Calculated properties

the zirconium copper phosphide Zr2CuP (space group Amm2, No. 38) was studied in r²SCAN+rVV10, where its DOS within ~0.2 eV of EF equals 0.540 states/eV per atom, its ⟨vF⟩ equals 4.166 10⁵ m/s, its intraband plasma frequency ωp (isotropic average) equals 3.942 eV and its orientationally averaged ρλ figure of merit equals 13.94 10⁻¹⁶ Ω m². fluorite-type NiSi2 (+2.25% biaxial strain in the (110) plane) was studied in optPBE-vdW, where its DOS within ~0.2 eV of EF equals 0.322 states/eV per atom, its ⟨vF⟩ equals 6.760 10⁵ m/s, its energy relative to the unstrained structure equals 7.816 meV/atom and its direction-averaged in-plane stress σip (positive for tension) equals 4.385 GPa. Within HSEsol, Ti2Mo2Ru (space group I4/mmm) is found to have a DOS within ~0.2 eV of EF of 0.409 states/eV per atom. Within HSE06, the Au-In-Sn compound Au4InSn3 (space group Pmm2, No. 25) is found to have a DOS within ~0.2 eV of EF of 0.249 states/eV per atom. Within r²SCAN+rVV10, FeAu5 (space group Cmmm) (on the lattice of PdAu5) is found to have a DOS within ~0.2 eV of EF of 0.443 states/eV per atom, a spin polarization near the Fermi level of -42.38 % and a highest spin moment of any atom of 3.420 μB. the lanthanum zinc germanide LaZnGe (space group Imma, No. 74) was studied in HISS, where its DOS within ~0.2 eV of EF equals 0.449 states/eV per atom. the copper manganese arsenide CuMnAs (space group P4/nmm, No. 129) (-1% biaxial strain in the (001) plane) was studied in MS-B86bl (remark: not the ground state), where its DOS within ~0.2 eV of EF equals 0.521 states/eV per atom, its spin polarization near the Fermi level equals -17.70 % and its highest spin moment of any atom equals 3.391 μB. In experiments on CuMnAs (tetragonal Cu2Sb type, P4/nmm), the ordered moment is 3.6 μB (film, for Mn, 300 K, neutron diffraction). Within GAM, the Ta-V-W-Mo compound TaV2W2Mo (space group Amm2, No. 38) is found to have a DOS within ~0.2 eV of EF of 0.956 states/eV per atom. Within PBEsol, the Co-Pd compound CoPd8 (space group I4/mmm, No. 139) is found to have a DOS within ~0.2 eV of EF of 1.483 states/eV per atom, a spin polarization near the Fermi level of -50.60 %, a polycrystalline shear modulus in the Voigt-Reuss-Hill approximation of 70.67 GPa, a Young's modulus E in the Hill approximation of 190.1 GPa, an elastic constant C11 of 319.6 GPa and an elastic constant C12 of 119.4 GPa. Within BEEF-vdW, PdTa2S4Se2 (space group C2/m, No. 12) is found to have a DOS within ~0.2 eV of EF of 0.167 states/eV per atom. HfWGe2Si2 (space group P4mm, No. 99) (on the lattice of NbWGe2Si2) was studied in WC, where its DOS within ~0.2 eV of EF equals 0.299 states/eV per atom. the ruthenium germanide RuGe2 (space group C2/m, No. 12) (at 15 GPa) was studied in r²SCAN (remark: doubtful: the average over energy may be far from the value at the Fermi level itself, and can even change the other way), where its DOS within ~0.2 eV of EF equals 0.159 states/eV per atom. La2Pt4ZnAg3 (space group C222) (+2% biaxial strain in the (100) plane) was studied in optB86b-vdW, where its DOS within ~0.2 eV of EF equals 0.360 states/eV per atom. In2TeSeH2 (space group P-6m2, No. 187) was studied in PBEsol, where its DOS within ~0.2 eV of EF equals 0.350 states/eV per atom, its elastic constant C11 equals 74.42 GPa, its elastic constant C12 equals 88.61 GPa, its elastic constant C13 equals 41.56 GPa, its elastic constant C33 equals 45.61 GPa and its elastic constant C44 equals 17.53 GPa. Within HSE06, the magnesium tin sulfide Mg3SnS4 (space group P4/mmm, No. 123) (+3.6% shear strain between [100] and [001]) is found to have a DOS within ~0.2 eV of EF of 0.013 states/eV per atom, an energy relative to the unstrained structure of 2.983 meV/atom and a shear stress σs of 1.350 GPa. Within WC, MoNbAl6 (space group Cmmm) is found to have a DOS within ~0.2 eV of EF of 0.401 states/eV per atom.